Compound, Space group, Case, Theory, Remark, Result, measured
Lu₂Th(CN₂)₅, "Pmmm, no. 47", (210) facet, r2SCAN, may be polar, surface energy 0.87 J/m², -
θ-aluminium oxide, -, -, r2SCAN, -, energy of formation -3.30 eV per atom, Al2O3 (phase not stated): formation enthalpy = -1669.8 kJ/mol (298 K)
TaRh₆In₅, "P2/m, no. 10", -, r2SCAN, -, bulk modulus 178 GPa, -
YZrN2, P4/nmm, -, r2SCAN, -, net moment 0.00 μB per atom, -
fergusonite LaNbO4, C2/c, -, PBEsol, -, bulk modulus 127 GPa, bulk modulus = 111 GPa (high-pressure study to 3.3 GPa)
ordered BeGe₀.₅Si₃.₅O₉, "P1, no. 1", -, derived from a search for surface states (r2SCAN), -, share of the crystal's semilocal gap that the face keeps 89 %, -
ordered BeSn₀.₅Si₀.₅Sb₀.₅As₁.₅, "P222₁, no. 17", -, HSE06, -, computed band gap 1.07 eV, -
NaSr₇O₇F, "P2₁3, no. 198", -, PBEsol, -, volume 16.7 Å³ per atom, -
BaSc₂TeSe₂S, "Cmcm, no. 63", -, r2SCAN, -, volume 26.7 Å³ per atom, -
Mg2PtO4, I-42d, -, r2SCAN, -, bulk modulus 161 GPa, -
LiCu₂SbS₄, "I4̄2m, no. 121", -, HSE06+D3, -, computed band gap 1.54 eV, -
Hf₂N₂Te, "Immm, no. 71", -, r2SCAN, -, density 8.90 g/cm³; cohesive energy 6.56 eV/atom, -
NbMo₃O₁₁, "P2₁/m, no. 11", -, r2SCAN+U+rVV10, -, shear modulus 26 GPa; Young's modulus 67 GPa, -
LiZn₃In₅Te₂Se₉, "C2, no. 5", -, r2SCAN+rVV10, -, net moment 0.00 μB per atom, -
Ag11V12O36, C2, -, r2SCAN, -, volume 14.5 Å³ per atom, -
MgBeGeO₄, "Pnma, no. 62", -, r2SCANh, -, energy of formation -2.53 eV per atom, -